First-principles data

| Formula | Space group | System | Theory | Remark | net magnetization [Bohr magnetons per atom] | experimental value |
|---|---|---|---|---|---|---|
| Mn2Co3Si | Cmmm | - | DFT-PBEsol | - | 1.50 | - |
| Co3Pt4Cu5 | P3m1 | -1.5% axial strain in the [11-20] direction | hybrid DFT (HSE06) | - | 0.56 | - |
| BaIrPbO6 | P312 | - | TM | - | 0.31 | - |
| PuCo2 | Fd-3m | - | rev-vdW-DF2 | doubtful: the run may have ended in a false, metastable or unconverged electronic or spin state | 0.00 | - |
| FeCoNi6B4 | Amm2 | external pressure of 12 GPa | DFT (r2SCAN) | - | 0.36 | - |
| Ti2CrCoPt2Al2 | Pmmm | - | v2-sregTM | - | 0.13 | - |
| TaNi7 | C2/m | - | DFT-PBEsol | - | 0.04 | - |
| MnCo4Te6 | R-3 | -1% biaxial strain in the (0001) plane | DFT (r2SCAN) | not the ground state | 0.66 | - |
| Mn3PtPdNi7 | Pmmm | - | DFT-PBEsol | - | 1.17 | - |
| C4H12Br4CuN2 | C2/c | - | HSE06+D3 | - | 0.04 | - |
| Mn3Fe3Co2Ni2 | P4mm | - | DFT-PBEsol | doubtful | 0.83 | - |
| MnAu3Mg | P21/m | - | DFT-PBEsol | - | 0.78 | - |
| Fe7Pt | Pmmm | - | DFT-PBEsol | - | 2.26 | - |
| MnPt3Ni12 | P4/mmm | - | hybrid DFT (HSE06) | - | 0.98 | - |
| Ni5PdIn2 | I4/mmm | - | DFT-PBEsol | - | 0.17 | - |
| MgV2F12 | I-42d | - | PBE+U | - | 0.00 | - |
| Zr2OsCo | R-3m | (110) in-plane biaxial strain of -3% | DFT-PBEsol | not the ground state | 0.00 | - |
| Ir3Fe3Cu2 | Cmmm | (001) in-plane biaxial strain of -2.4% | DFT-PBEsol | - | 1.10 | - |
| Fe5Pt6Ni | Cmmm | - | TM | - | 1.55 | - |
| Mn5In | Cmmm | - | r2SCAN+SOC | doubtful | 0.52 | - |
| CoPt3Ni4 | Imm2 | -1% biaxial strain in the (100) plane | DFT-PBEsol | - | 0.71 | - |
| BaErP2O8 | P-3m1 | - | DFT-PBEsol | - | 0.33 | - |
| Ba2CoPtN | P4/mmm | external pressure of 6 GPa | DFT (LDA) | - | 0.00 | - |
| RuAgCo | P3m1 | using the RuIrCo cell parameters | DFT-PBEsol | - | 0.45 | - |
| Sc6CrIr5 | Immm | at 6 GPa | MVS | - | 0.27 | - |
| TiHf2VO8 | C222 | - | DFT (r2SCAN) | - | 0.08 | - |
| HfZr2CrC4 | P-1 | P-1 ordered phase | DFT-PBEsol | - | 0.18 | - |
| RbSbV2O6 | I-42m | external pressure of 3 GPa | WC | - | 0.20 | - |
| CrAl3 | I4/mmm | +1% axial strain in the [001] direction | SOGGA11 | not the ground state | 0.46 | - |
| NbMn2Te6 | C2/m | - | PBEsol+SOC | - | 0.47 | - |
| UAsTe | P4/nmm | - | DFT (LDA) | - | 0.72 | UAsTe (I4/mmm): saturation moment per atom = 0.43 μB (magnetization) |
| γ′-trinickel aluminide | - | (001) in-plane biaxial strain of -1% | hybrid DFT (HSE06) | - | 0.30 | unstrained Ni3Al (Pm-3m): saturation moment per atom = 0.0563 μB (magnetization measurement) |